Simulation summary

r²SCAN gives KBa2BiO5 (potassium barium bismuth oxide) [Immm] (-1.5% biaxial strain in (010), no Poisson relaxation) a theoretical smallest direct gap of 2.231 eV.

HSE predicts that Cu2ZnGa2S5 [Cm] (-1.2% biaxial strain in the (010) plane) has a theoretical smallest direct gap of 1.762 eV.

GGA-PBEsol predicts that Sn4S6SeTe [R3m] (+1.8% shear strain between [11-20] and [0001]) (remark: doubtful: the gap is so narrow that the bands may be crossed or inverted) has a theoretical smallest direct gap of 0.132 eV.

GFN1-xTB (tight binding) gives brookite TiO2 (biaxially strained by -1.5% in the (001) plane) a theoretical smallest direct gap of 2.125 eV. Experiment gives unstrained TiO2 (brookite, Pbca) a band gap of 3.2 eV.

HSE predicts that α-Ga2O3 has a theoretical smallest direct gap of 4.854 eV and a hole mass (harmonic mean over directions) of 1.273 m_e. In the lab, it shows a smallest direct gap of 5.3 eV (α (corundum)).

HSE06+D3(BJ) gives TeSe3O8 [Pm] (-1% uniaxial strain along [010]) a theoretical smallest direct gap of 4.804 eV and a median energy of the optical transitions of 8.142 eV.

DD-r²SCANH gives BaZrO3 (barium zirconium oxide) [I4/mcm] (under +6.75% shear between [100] and [001]) a theoretical smallest direct gap of 5.307 eV and a median energy of the optical transitions of 10.70 eV. In experiments on unstrained BaZrO3 (cubic perovskite, Pm-3m), the smallest direct gap is 5.3 eV (Gamma-Gamma).

HSE predicts that Li2MoTe4 (lithium molybdenum telluride) [I-42m] (at 2 gigapascals) has a theoretical smallest direct gap of 0.995 eV.

GGA-PBEsol predicts that YLa3O6 [R-3] has a theoretical smallest direct gap of 3.791 eV.

r²SCAN gives ZnPtF6 [R-3] (on the lattice of NiPtF6) a theoretical smallest direct gap of 2.734 eV.

B1WC gives ZnGa2GeO6 [P-3m1] a theoretical smallest direct gap of 0.761 eV.

rVV10 predicts that Xe [P63/mmc] has a theoretical smallest direct gap of 5.737 eV. As measured, Xe (Fm-3m) has a band gap of 9.28 eV (experimental value quoted from Haensel et al.).

HSE predicts that BaCaHgAs2 (barium calcium mercury arsenide) [Cmc21] has a theoretical smallest direct gap of 0.808 eV.

HSE gives CdSn3S4 (cadmium tin sulfide) [R-3m] (using the CdSn3Se4 cell parameters) a theoretical smallest direct gap of 0.608 eV.

HSE12s gives Ca2CdSb2 (calcium cadmium antimonide) [Cmc21] a theoretical smallest direct gap of 1.137 eV.

PBEsol+D3 gives CuBiS2 [R-3m] (remark: doubtful: the gap is so narrow that the bands may be crossed or inverted) a theoretical smallest direct gap of 0.831 eV. Measurements on CuBiS2 (Pnma) find a band gap of 1.65 eV (approximate value).

GGA-PBEsol predicts that Lu2O3 (lutetium oxide) [R-3c] has a theoretical smallest direct gap of 3.917 eV. In the lab, Lu2O3 (Ia-3) shows a band gap of 5.5 eV.

GGA-PBEsol gives TiSiC2 [P63mc] (+1.5% uniaxial strain along [11-20]) a theoretical smallest direct gap of 1.186 eV.

HSE gives AuCd2GaS4 [I-42m] (on the lattice of AgCd2GaS4) a theoretical smallest direct gap of 1.411 eV and a hole mass (harmonic mean over directions) of 0.539 m_e.

HSE06+D3(BJ) gives C4H3IN2 [P21/c] (using the C4H3BrN2 cell parameters) a theoretical smallest direct gap of 3.659 eV.

AM05 predicts that CsCN [Cc] (at 0.5 GPa) has a theoretical smallest direct gap of 4.960 eV.

BLYP+D3(BJ) predicts that In4GaB2P7 [Imm2] has a theoretical smallest direct gap of 0.346 eV.

GLLB-SC gives V2MoO8 (vanadium molybdenum oxide) [Cmm2] (+1.5% axial strain along [100] at fixed cross-section) a theoretical smallest direct gap of 2.599 eV.

HSE06+D3 gives CuNCO [P21/m] (biaxially strained by -1.5% in the (001) plane) a theoretical smallest direct gap of 4.409 eV, a hole mass (harmonic mean over directions) of 1.632 m_e, an energy relative to the unstrained cell of 0.574 meV/atom and a mean in-plane stress, positive in tension of -0.291 GPa.

LAK gives Ba2PbUO6 (barium lead uranium oxide) [Fm-3m] a theoretical smallest direct gap of 1.477 eV.

GGA-PBEsol predicts that Ga2STe2 [Imm2] (+1.5% biaxial strain in (100), no Poisson relaxation) has a theoretical smallest direct gap of 1.341 eV.

GW (G0W0 from r²SCAN) predicts that Mg2LiAlTe4 (magnesium lithium aluminum telluride) [I-42m] has a theoretical smallest direct gap of 3.867 eV.

DD-r²SCANH predicts that AlSeCl [Pmmn] (at 2 gigapascals) has a theoretical smallest direct gap of 2.851 eV.

r²SCAN+D3(BJ) gives Cs3TeO3F3 [R3] a theoretical smallest direct gap of 3.578 eV.

LDA gives InAl2P2As [Imm2] a theoretical smallest direct gap of 1.395 eV.

TASK gives NaAg3HfTe4 (sodium silver hafnium telluride) [P-43m] a theoretical smallest direct gap of 2.907 eV.

GW (G0W0 from r²SCAN) gives In2SSe2 [R3m] a theoretical smallest direct gap of 1.211 eV.